Q: What does SevenNet-0 (machine-learned potential) give for SrCaMgGa [F-43m]?
A: The shear modulus (Hill average) is 6.33 GPa, the Young's modulus (Hill average) is 17.59 GPa, the elastic constant C11 is 36.26 GPa, the elastic constant C12 is 21.85 GPa, the elastic constant C44 is 5.80 GPa and the Poisson's ratio (Hill average) is 0.390.

Q: What does DFT-LDA give for Zn2LaSi2 [P4/mmm, #123]?
A: The density of states within about 0.2 eV of the Fermi level is 0.333 states/eV per atom.

Task: estimate the GGA-PBEsol result for Fr2AgInCl6 [Fm-3m, #225].
Answer: formation energy -1.42 eV per atom

Task: estimate the GGA-PBEsol result for Mg2HgZnTe4 [I-42m, #121].
Answer: elastic constant C33 52.74 GPa, elastic constant C44 18.74 GPa, highest zone-centre vibration of the computed cell 260.1 cm⁻¹, Poisson's ratio (Hill average) 0.342, longitudinal speed of sound in a polycrystal 3.344 km/s and transverse speed of sound in a polycrystal 1.639 km/s

Task: estimate the BEEF-vdW result for Hf2GeSiO8 [C2/m, #12].
Answer: hole mass (harmonic mean over directions) 1.848 m_e

Task: estimate the PET-MAD-S 1.6 (machine-learned potential) result for Zr8AgAuIn2 [C2/m, #12].
Answer: volume 21.6 Å³ per atom

Q: What does GGA-PBEsol give for Al5AgS8 [F-43m, #216]?
A: The volume is 18.3 Å³ per atom.

Task: estimate the vdW-DF3-opt2 result for Bi4S3SeTe2 [R3m, #160] (remark: doubtful: it includes the strain energy of another functional's geometry).
Answer: formation energy -0.35 eV per atom

Task: estimate the GFN1-xTB (tight binding) result for indium nitride [F-43m, #216] (+1.2% biaxial strain in the (001) plane).
Answer: energy relative to the unstrained cell 1.644 meV/atom and mean in-plane stress, positive in tension 1.247 GPa

Q: What does PBEsol+SOC give for BiFeB2O6 [R-3, #148] (remark: not the ground state)?
A: The magnetic moment is 0.50 μB per atom.

Task: estimate the SevenNet-l3i5 (machine-learned potential) result for MgCd2Sn [P4/mmm, #123] (on the lattice of MgAg2Sn) (remark: without LO-TO splitting).
Answer: highest zone-center phonon 208 cm⁻¹

Task: estimate the GGA-PBEsol result for ZrTiZn4 [Pmmm, #47].
Answer: formation energy -0.24 eV per atom

Q: What does r²SCAN give for Ba2AuO3 [Immm, #71] (remark: without LO-TO splitting)?
A: The highest zone-center phonon is 498 cm⁻¹.

Task: estimate the HSE result for Ta2WO8 [Cm, #8].
Answer: lowest optical phonon at the zone centre (negative if imaginary) -213.8 cm⁻¹

Task: estimate the HSE result for Y2SiS [R-3m, #166].
Answer: bulk modulus 73 GPa

Q: What does CAM-B3LYP+SOC give for K2CdPbO4 [I-42m, #121]?
A: The theoretical smallest direct gap is 5.271 eV.

Task: estimate the rev-vdW-DF2 result for MnRu2Sb [R-3m, #166].
Answer: density of states within about 0.4 eV of the Fermi level 0.575 states/eV per atom and largest spin moment on one atom 3.447 μB
When MnRu2Sb (Fm-3m) is measured, the ordered moment is 4.4 μB (for Mn, neutron diffraction).

Q: What does PET-OMat-S (machine-learned potential) give for Zr5VAu2 [P-4m2] (remark: not the ground state)?
A: The transverse speed of sound in a polycrystal is 2.425 km/s and the elastic Debye temperature is 296.3 K.

Task: estimate the r²SCAN result for Rb4Pt2S2TeSe [Cm, #8] (remark: doubtful).
Answer: electron effective mass 0.63 electron masses

Q: What does GGA-PBEsol give for copper indium telluride [I-42d, #122]?
A: The formation energy is -0.22 eV per atom.
Experiment gives it a formation enthalpy of -107.1 kJ/mol.

Task: estimate the GGA-PBEsol result for CoAuCu [P3m1, #156] (remark: without LO-TO splitting).
Answer: highest zone-center phonon 252 cm⁻¹

Q: What does PET-MAD-S 1.6 (machine-learned potential) give for MgPt2Ga [P4/mmm, #123]?
A: The volume is 15.0 Å³ per atom.

Q: What does BEEF-vdW give for HfSn2PtS8 [C2/m, #12] (+3% biaxial strain in the (100) plane)?
A: The volume is 24.3 Å³ per atom.

Q: What does r2SCAN+rVV10 give for Ca2HfVN4 [P2/m, #10] (remark: doubtful: a missing or small moment may come from starting with too little spin, or none)?
A: The density of states within about 0.2 eV of the Fermi level is 0.386 states/eV per atom.

Task: estimate the GGA-PBEsol result for Ba2Ga2O5 [C2/m, #12].
Answer: static dielectric constant 19.9

Task: estimate the r²SCAN result for SrLa2AlC [P4/mmm, #123].
Answer: density of states within about 0.2 eV of the Fermi level 1.115 states/eV per atom, Drude plasma energy (mean over directions) 3.126 eV, Drude plasma energy (in the basal plane) 3.281 eV, Drude plasma energy (along c) 2.792 eV, resistivity times mean free path, ρλ (mean over directions) 16.77 10⁻¹⁶ Ω m² and resistivity times mean free path, ρλ (in the basal plane) 15.92 10⁻¹⁶ Ω m²

Task: estimate the PET-OMat-S (machine-learned potential) result for Li2CuNi5 [I4/mmm, #139].
Answer: formation energy 0.02 eV per atom

Task: estimate the GGA-PBEsol result for K3LuBrCl5 [P1].
Answer: bulk modulus 15 GPa

Q: What does HSE give for YGa2Cu3O6 [C2/m, #12]?
A: The formation energy is -1.78 eV per atom.

Q: What does HSE give for SrAg2Ga [R-3m, #166]?
A: The formation energy is -0.26 eV per atom.

Task: estimate the HSE result for AgMg2AlTe4 [I-42m, #121] (at 1.5 GPa) (remark: without LO-TO splitting).
Answer: highest zone-center phonon 322 cm⁻¹

Task: estimate the vdW-DF3-opt1 result for chalcopyrite CuGaS2 [I-42d].
Answer: theoretical band gap 0.73 eV
In experiments on it, the band gap is 2.5 eV (chalcopyrite, 298 K, direct).